Simulation summary

MgSSeZn [R3m], (10-10) in-plane biaxial strain of +1%; DFT (PBEsol); atomic volume 23 Å3/atom
Co4RhNiAl6 [Imm2]; DFT (PBEsol); atomic volume 12 Å3/atom
Al4IrRh3 [P4/mmm], P = 10 GPa; r2SCAN meta-GGA; atomic volume 13 Å3/atom
fcc tungsten; CHGNet 0.3.0 (machine-learned potential); atomic volume 17 Å3/atom [expt.: W (Im-3m): volume 15.85 Å³/atom (diffraction)]